Computed values

Experiment gives unstrained Cu2ZnSnSe4 (I-42m) a volume of 22.93 Å³/atom (diffraction). kesterite CZTSe [I-4] (ε_biax = -1% in the (001) plane) was studied in GGA-PBE, where its volume equals 23.8 Å³ per atom. Within rev-vdW-DF2, SnBiVTe4 [R3m] is found to have a density of states within about 0.2 eV of the Fermi level of 0.513 states/eV per atom, a spin polarisation near the Fermi level of 87.53 % and a largest spin moment on one atom of 2.155 μB. PtNi3Al4 [P4/mmm] (+1% biaxial strain in the (100) plane) was studied in PET-OMat-S (machine-learned potential), where its energy relative to the unstrained cell equals 0.937 meV/atom and its mean in-plane stress, positive in tension equals 1.168 GPa. Within r²SCAN, ScYO3 [R32] (remark: doubtful) is found to have a hole mass (harmonic mean over directions) of 1.935 m_e. Within vdW-DF-cx, Nb3Au [Pm-3n] (on the lattice of Nb3Rh) is found to have a density of states within about 0.2 eV of the Fermi level of 1.391 states/eV per atom. Within PBE+U, Mn2Mg3O6 [R-3c] is found to have an energy of formation of -2.36 eV per atom. Li2TaNbO6 [C2] (+0.5% uniaxial strain along [001]) was studied in GGA-PBEsol (remark: doubtful), where its hole mass (harmonic mean over directions) equals 1.481 m_e. In the lab, NdCoO3 (Pm-3m) shows a volume of 10.72 Å³/atom (diffraction). neodymium cobaltite [Pm-3m] was studied in GGA-PBEsol, where its volume equals 10.2 Å³ per atom. Within HSE, ordered SrZr0.5Ti0.5O3 [P4/mmm] is found to have a calculated band gap of 3.24 eV. Within r²SCAN, TiWO4 [Cmmm] (uniaxial [100] strain of +4.5%) is found to have a density of states within about 0.2 eV of the Fermi level of 0.652 states/eV per atom. In the lab, SnO2 (P42/mnm) shows a volume of 11.92 Å³/atom (diffraction). Within LAK, rutile tin dioxide is found to have a volume of 12.2 Å³ per atom. Measurements on unstrained HfSi (Pnma) find a volume of 16.97 Å³/atom (diffraction). FeB-type HfSi [Pnma] (+1.2% biaxial strain in the (100) plane) was studied in GGA-PBEsol, where its volume equals 17.0 Å³ per atom. Within rev-vdW-DF2, ScB7N8 [Cmm2] is found to have a hole mass (harmonic mean over directions) of 2.012 m_e. ordered Na0.5Li0.5PSe2 [Cm] was studied in GGA-PBEsol (remark: doubtful: the gap is so narrow that the bands may be inverted), where its hole mass (harmonic mean over directions) equals 0.103 m_e. wurtzite Si0.5Ge0.5 (ε_biax = +4.5% in the (0001) plane) was studied in Tersoff (force field), where its energy relative to the unstrained cell equals 49.62 meV/atom and its mean in-plane stress, positive in tension equals 7.713 GPa. Within GGA-PBE, ordered KTa0.5Nb0.5O3 [P4mm] (uniaxial [100] strain of +1.5%) is found to have a lattice constant c of 8.162 Å, a density of 5.590 g/cm³, a mean distance to the nearest neighbour of 2.128 Å, a shortest distance from O to its first shell of neighbours of 1.886 Å, a longest distance from O to its first shell of neighbours of 2.039 Å and a mean transverse strain of -0.435 %. Within GGA-PBEsol, ordered Sc0.5Ga0.5YN2 [P-42m] is found to have a mean electron mass of 0.29 electron masses. GePb3C3Sn [Pm] was studied in MS2 (remark: doubtful: it includes the strain energy of another functional's geometry), where its energy of formation equals 1.18 eV per atom. ordered Sn0.0625Ge0.5625Si0.375 [P3m1] (uniaxial [0001] strain of +1%) was studied in HSE, where its calculated smallest direct gap equals 0.271 eV. Within r²SCAN, ordered Ga0.5Al0.5Sb [Cm] is found to have a volume of 29.2 Å³ per atom. NiPt2ZrGe4 [Pm] (uniaxial [010] strain of +1%) was studied in GGA-PBEsol, where its longest distance from Pt to its first shell of neighbours equals 3.060 Å and its mean transverse strain equals -0.362 %. Within r²SCAN, NbZrC2 [R-3m] (remark: doubtful: it includes the strain energy of another functional's geometry) is found to have an energy of formation of -0.90 eV per atom. NaY2FeO6 [R-3] was studied in TPSS, where its largest spin moment on one atom equals 2.331 μB. Experimentally, PdSe2 (distorted pyrite-type orthorhombic, Pbca) has a density of 6.77 g/cm³. Within rVV10, PdSe2 [Pa-3] is found to have a lattice constant a of 6.336 Å, a density of 6.905 g/cm³ and a mean distance to the nearest neighbour of 2.528 Å.